DFT results

InSc2N3 (C2/m) by PBE → calculated width of the largest electronic gap close to EF 0.996 eV, calculated HOMO-LUMO gap 0.996 eV
ZrHfGe2O8 (I-4), V_O× (site 2 of 2), 24-atom cell by HSE06@PBE → calculated width of the largest electronic gap close to EF 4.065 eV, calculated HOMO-LUMO gap 4.065 eV
Hg5CdTe6 (P31m), Cd_Te× (site 2 of 3), 36-atom cell by HSE06 (remark: doubtful: the step to a band edge, which was taken from another method's bands, may not hold here) → calculated width of the largest electronic gap close to EF 0.670 eV, calculated HOMO-LUMO gap 0.000 eV
Zn2MgO3 (P3m1), N_O (next to 3 Mg and 1 Zn), 1 in 12 by HSE06 → calculated width of the largest electronic gap close to EF 1.792 eV, calculated HOMO-LUMO gap 0.000 eV, net spin magnetisation per cell 1 μB, maximum spin magnetic moment on a single atom 0.570 μB; vs measured: Zn2MgO3 (alloy, P63mc): band gap 3.99 eV (film, optical transmission)
β-molybdenum disilicide (P6222) by HSEsol → calculated width of the largest electronic gap close to EF 0.545 eV, calculated HOMO-LUMO gap 0.545 eV
cubic perovskite cesium calcium fluoride, V_Cs×, 35-atom cell by LDA → calculated width of the largest electronic gap close to EF 6.946 eV, calculated HOMO-LUMO gap 0.000 eV
GeSi4 (Imma) by r2SCAN → calculated width of the largest electronic gap close to EF 0.660 eV, calculated HOMO-LUMO gap 0.660 eV; vs measured: Si0.8Ge0.2 (alloy, amorphous): optical gap 1.62 eV (film, hydrogenated (a-Si1-xGex:H), glow discharge)
Sn3S5Se (P3m1) by LDA → calculated width of the largest electronic gap close to EF 0.614 eV, calculated HOMO-LUMO gap 0.614 eV
Al2Ga3ScN6 (P3m1) by HSEsol → calculated width of the largest electronic gap close to EF 3.864 eV, calculated HOMO-LUMO gap 3.864 eV
langasite-type Sr3Ga3Si2TaO14 by HSE06@PBE → calculated width of the largest electronic gap close to EF 5.935 eV, calculated HOMO-LUMO gap 5.935 eV
Cs2ClBr (P4/mmm), under +1.2% of biaxial strain in the (001) plane by PBE → calculated width of the largest electronic gap close to EF 4.792 eV, calculated HOMO-LUMO gap 4.792 eV
MoWO4, Ru_Mo in a sheet, 1 in 6 by PBEsol → calculated width of the largest electronic gap close to EF 0.412 eV, calculated HOMO-LUMO gap 0.272 eV